Calculated properties

Compound  Space group  Case  Method  Remark  Computed band-gap energy [eV]  lab value
4H-SiC  -  biaxial ε_∥ = -1.5%, (0001) plane  DFT (PBE)  -  2.17  unstrained SiC (4H, P63mc): band gap = 3.2 eV (indirect)
Ta5Al2C3  R-3m  -2% biaxial strain in the (0001) plane  DFT (PBE)  -  0.00  -
intermetallic NiPtCuAl  F-43m  -  WC  -  0.00  -
Pb₂MgS₂Se  Imm2  -  optB86b-vdW  -  0.74  -
Hf₂SiN₄  Imma  -  PBE0@PBE  -  2.89  -
VWS4  Cm  -  PBE+D3(BJ)  -  0.00  -
Ni₄Al₂BiSb (nickel aluminum bismuth antimonide)  Pm  uniaxial strain ∥ [001]: +1%, transverse dimensions constant  DFT-LDA  -  0.00  -
Mo2SeTe3  Imm2  -  DFT-LDA  -  0.63  -
cubic ZrBaO₃  -  biaxially strained by +2% in the (110) plane, cell otherwise fixed  PBE0  -  5.26  unstrained ZrBaO3 (cubic perovskite, Pm-3m): band gap = 5.3 eV
RuO₄ (ruthenium oxide)  P-43n  2 GPa  r²SCAN+D3(BJ)  -  2.47  -
Zn₃MgS₂Se₂  P3m1  under uniaxial strain of -0.75% in the [0001] direction  WC  -  1.32  -
GaLiAsCl  I2₁2₁2₁  biaxial ε_∥ = +2%, (010) plane  DFT (PBEsol)  -  1.14  -
InGa₃O₆ (indium gallium oxide)  Cm  biaxial ε_∥ = +0.5%, (001) plane  HSE06@PBE  -  3.23  (In0.25Ga0.75)2O3 (alloy): band gap = 4.55 eV (PLD film)
CdHgSeTe  R3m  -  PBE0  -  0.89  -
CeOSe  F-43m  -  DFT (PBEsol)  -  1.01  -
WGeSiO₆  P2  under uniaxial strain of +3% in the [001] direction  r2SCAN meta-GGA  -  1.12  -
tetragonal LaC2  I4/mmm  -0.8% uniaxial strain along [001]  r2SCAN meta-GGA  -  0.00  unstrained LaC2 (I4/mmm): band gap = 0 eV (a metal, no gap)
Ga4TeSe3  P3m1  +0.75% uniaxial strain along [11-20]  HSE06@PBE  -  0.75  -
SnSi₁₁ (tin silicide)  P3m1  biaxial ε_∥ = -2.25%, (0001) plane  DFT (PBEsol)  -  0.00  -
GeC  P3m1  -4.5% biaxial strain in the (0001) plane, other dimensions held  GFN1-xTB (tight binding)  -  3.70  -
PbCdSe₂ (lead cadmium selenide)  R3m  -  HSE06@PBE  -  1.55  -
cubic ZrSrO₃  Pm-3m  biaxial ε_∥ = +2%, (111) plane  TPSS  -  3.16  -
theta-Al2O3  C2/m  +0.5% uniaxial strain along [010]  PBE0  -  6.99  unstrained Al2O3 (θ, C2/m): band gap = 7.4 eV
Al₃GaPSbAs₂  Amm2  biaxial ε_∥ = +3.6%, (001) plane  HSE06@PBE  doubtful: the k-points may have missed a band edge, or a crossing of bands  1.09  -
TiZrS₄ (titanium zirconium sulfide)  P-3m1  -  r2SCAN meta-GGA  -  0.52  -
SnZnS₂ (tin zinc sulfide)  P-6m2  -  rev-vdW-DF2  -  0.47  -
B2 VRu  Pm-3m  +2% biaxial strain in the (001) plane  DFT (PBE)  -  0.00  unstrained VRu (CsCl type, Pm-3m): band gap = 0 eV (a metal, no gap)
ReTaS₂Se₂  P-6m2  -  WC  -  0.00  -
Si5Ge3Sn2  R3m  -  rev-vdW-DF2  -  0.00  -
wurtzite AlN  -  -  PW91  -  4.08  band gap = 6.2 eV (wurtzite, 298 K)
α-Ti  -  uniaxial strain ∥ [11-20]: +4.5%, transverse dimensions constant  DFT (PBE)  -  0.00  unstrained Ti (P63/mmc): band gap = 0 eV (a metal, no gap)
Zn2SO  Cm  +4.5% shear strain between [001] and [100]  HSE06@PBE  -  2.64  ZnO0.5S0.5 (alloy): band gap = 2.6 eV (films by pulsed laser deposition and ALD)